formula  symmetry  case  experiment  method  remark  volume [Å³/atom]
ZnCdTe2  Cm  -  -  PBEsol+D3(BJ)  -  29.5
TeS₂  C2  -  -  rev-vdW-DF2  doubtful: it relaxed to a cell whose proportions differ from the given one's by over 8%  25.5
Y₂O₂Te  P-3m1  -  -  r2SCAN  -  19.0
CuBTeSe  Cc  -  -  PBEsol+U  -  19.0
IrRhZnGa  F-43m  -  -  TM  -  13.4
SnGe₃O₈  Immm  -  -  MS-PBEl  -  10.3
Ga2AlB2P5  R3m  -  -  LAK  -  17.2
Y₂ZnIn  I4/mmm  -  -  PET-OMat-S (machine-learned potential)  -  24.9
CaRu₂S₅O  Cm  -  -  MACE-MPA-0 (machine-learned potential)  doubtful: it relaxed to a cell whose proportions differ from the given one's by over 8%  17.9
Ti₂CoPtNi₂Zn₂  C222  -  -  optPBE-vdW  -  13.3
Ti₂Pt₂Ni₂InAl  P-4m2  uniaxial strain ∥ [001]: -0.5%  -  SevenNet-0 (machine-learned potential)  -  15.0
Mg₂Ni₃Si  R-3m  -  -  PET-OMat-S (machine-learned potential)  -  13.2
Mg₄ZnAl  I422  -  -  HSE06  -  20.7
FeCo2PtN  P4/mmm  -  -  TM  -  10.9
Ga₆PNSb₄  C222  -  -  HSE06  -  23.8
Cr₃WSb₈  P422  (110) in-plane biaxial strain of -1.2%  -  r²SCAN+rVV10  -  21.1
Cs2GeF2Cl4  I4/mmm  +1% biaxial strain in the (001) plane  -  LDA  -  25.4
TaNi2Al  Fm-3m  +0.5% biaxial strain in the (001) plane  -  EAM (force field)  -  13.7
AlB₄N₃P₂  Imm2  -  -  PBEsol  -  9.2
CrRh4CuGa2  P4/mmm  at 7.5 GPa  -  PET-OMat-S (machine-learned potential)  -  13.1
In₂Ga₃AlSb₆  P3m1  -  -  PBEsol  -  30.7
SrInAlGe₂  P3m1  -  -  rev-vdW-DF2  -  25.7
Nb₃V₃C₅N  P4/mmm  -  -  r²SCAN+D3(BJ)  -  10.1
Sr₃Zn₃BiAs₂H₃  R3  at 2.5 GPa  -  r²SCAN+D3(BJ)-ATM  -  18.7
AgZn₂InO₄  I-42m  -  -  AM05  -  13.8
CoAgTe₄  P2/m  at 0.5 GPa  -  BEEF-vdW  -  26.2
rock salt NbC  Fm-3m  uniaxial strain ∥ [111]: +1.5%  unstrained NbC (Fm-3m): volume = 11.16 Å³/atom (diffraction)  r2SCAN  -  11.3
Na₂LiSe₃  Cm  -  -  PBEsol  -  24.5
In₂Ga₂AlSb₅  Imm2  -  -  PET-OMAD-S (machine-learned potential)  -  30.9
Fe2Ga2Si  C2/m  -  -  r2SCAN  doubtful: the cells may be in different spin or electronic states, so their differences needn't come from the stated change  12.9
elpasolite Cs₂AgInCl₆  -  -  volume = 28.68 Å³/atom (213 K, diffraction)  PET-MAD-S 1.6 (machine-learned potential)  -  29.1
Ti₄AlO₂S  P-6m2  -  -  PBEsol  -  12.2